Computed values

At the TASK level, silver iodide (Cmme) shows a computed E_gap of 3.18 eV. When AgI (phase not stated) is measured, the band gap is 2.8 eV (direct).
At the DFT (LDA) level, TiNi3Zn2 (P4/mmm) shows a computed E_gap of 0.00 eV.
At the SOGGA level, emplectite (CuBiS2) (-0.8% uniaxial strain parallel to [001]) shows a computed E_gap of 0.47 eV. As measured, unstrained CuBiS2 (Pnma) has a band gap of 1.65 eV.
At the DFT (LDA) level, MgCdO2 (R3m) (at 8 GPa) shows a computed E_gap of 0.79 eV.
According to DFT-HSE06, Sc2AgGa3 (Pmm2) (under 4 GPa) has a computed E_gap of 0.00 eV.
At the DFT-HSE06 level, Cu2InBTe2Se2 (P1) shows a computed E_gap of 1.57 eV.
According to DFT-HSE06, Sn3Se2Te (C2/c) (at the lattice parameters of Pb3Se2Te) has a computed E_gap of 0.23 eV.
At the PBEsol+D3(BJ) level, InBiO4 (P2/c) ((001) plane strained biaxially by +1.5%) shows a computed E_gap of 0.00 eV.
At the DFT-HSE06 level, CoPt8 (I4/mmm) (under 15 GPa) shows a computed E_gap of 0.00 eV.
According to HSE06+D3(BJ), YLu2F3Br6 (C2/m) has a computed E_gap of 4.84 eV.
At the DFT-HSE06 level, Sc4AsSb2Bi (P2/m) ((001) plane strained biaxially by -1.2%) shows a computed E_gap of 0.00 eV.
According to TASK, Cs4TlI5 (I4) has a computed E_gap of 5.37 eV.
At the GW (G0W0 from HSE06) level, ordered WSe1.5Te0.5 (P-6m2) shows a computed E_gap of 1.21 eV.
According to DFT-HSE06, NaAsSe2 (R-3m) has a computed E_gap of 1.29 eV. As measured, NaAsSe2 (Pc) has an optical gap of 1.87 eV (roughly, from a Tauc plot that assumes a direct gap, at room temperature, by diffuse reflectance, on a powder).
According to HSE06+D3(BJ), AuAsS (Cm) (remark: doubtful) has a computed E_gap of 0.00 eV.
According to DFT-HSE06, ordered Sc0.5Al0.5N (Amm2) has a computed E_gap of 1.68 eV.